Calculated properties

SnCdNa2S4 (I-4, #82) by r2SCAN+rVV10 → E_form -0.94 eV/atom
Bi3Ca9N2 (P-3m1, #164) by DFT (r2SCAN) → E_form -1.04 eV/atom
Sc2Ni2Sn (P4/mbm) by DFT (r2SCAN) → E_form -0.59 eV/atom
BiDy3O4Cl4 (Amm2, #38) by r2SCAN+rVV10 → E_form -3.03 eV/atom
Ta2O9Te2 (P21/c, #14) by r2SCAN+rVV10 → E_form -2.21 eV/atom
In2TeSe4 (I4/m, #87) by r2SCAN+rVV10 → E_form -0.49 eV/atom
CdPt5P (P4/mmm, #123) by DFT (r2SCAN) → E_form -0.41 eV/atom
Cr3Mo (Cmcm, #63) by DFT (r2SCAN) → E_form 0.10 eV/atom
GaFe10B3 (Fm-3m, #225) by DFT (r2SCAN) → E_form -0.09 eV/atom
beta-Sn by r2SCAN+rVV10 → E_form 0.07 eV/atom [observed: Sn (grey, Fd-3m): formation enthalpy = -2.09 kJ/mol (298 K, relative to white Sn)]
MgSrBaAs2 (Cmc21, #36) by r2SCAN+rVV10 → E_form -1.30 eV/atom
PtTe (R-3m, #166) by vdW-DF3-opt2 → E_form -0.32 eV/atom
gray As (R-3m, #166) by DFT (LDA) → E_form 0.00 eV/atom [observed: As (yellow): formation enthalpy = 14.6 kJ/mol (298 K)]
Pd7Nb (Cmmm, #65) by DFT (r2SCAN) → E_form -0.30 eV/atom
KO3 (I4/mcm, #140) by r2SCAN+U → E_form -0.78 eV/atom [observed: formation enthalpy = -62.2 kcal/mol, or -0.674 eV/atom (298 K)]
Zr5HfN3 (Cmmm, #65) by r2SCAN+rVV10 → E_form -1.43 eV/atom
Sn4TiO10 (P-421m, #113) by r2SCAN+rVV10 → E_form -2.22 eV/atom
Mo2MgO4 (F-43m, #216) by hybrid DFT (HSE06) → E_form -1.97 eV/atom
Al4Ag3 (R-3m, #166) by r2SCAN+D4 → E_form -0.02 eV/atom
hexagonal GaTe (P63/mmc, #194) by r2SCAN+D4 → E_form -0.42 eV/atom [observed: GaTe (C2/m): formation enthalpy = -0.40421 eV/atom (298 K, calorimetry)]
CaSr8Ba4 (R-3m, #166) by r2SCAN+rVV10 → E_form 0.01 eV/atom
InZn3CuS5 (C2221, #20) by DFT (r2SCAN) → E_form -0.84 eV/atom
Al2CuAsSe2 (I-4m2, #119) by r2SCAN+rVV10 → E_form -0.68 eV/atom
V2Mn3Si3O12 (Ia-3d, #230) by r2SCAN+U → E_form -2.66 eV/atom
MnMg6S8 (Fm-3m, #225) by DFT (r2SCAN) → E_form -1.48 eV/atom
FeCuAg2O4 (P2/m, #10) by r2SCAN+U → E_form -0.82 eV/atom
Nb2Ca2O7 (P-31m, #162) by DFT (r2SCAN) → E_form -3.08 eV/atom [observed: Nb2Ca2O7 (P21): formation enthalpy = -3346 kJ/mol, or -3.153 eV/atom (298.15 K)]
Fe9O10 (P-1, #2) by hybrid DFT (HSE06) → E_form -1.57 eV/atom
chalcopyrite BeSiAs2 by DFT (r2SCAN) → E_form -0.30 eV/atom
MnLaCaSbO6 (Pc, #7) by r2SCAN+U → E_form -2.74 eV/atom
CaLiSb (Pnma, #62) by r2SCANh → E_form -1.14 eV/atom
Sc4GeTe3 (R3m, #160) by r2SCAN+rVV10 → E_form -1.29 eV/atom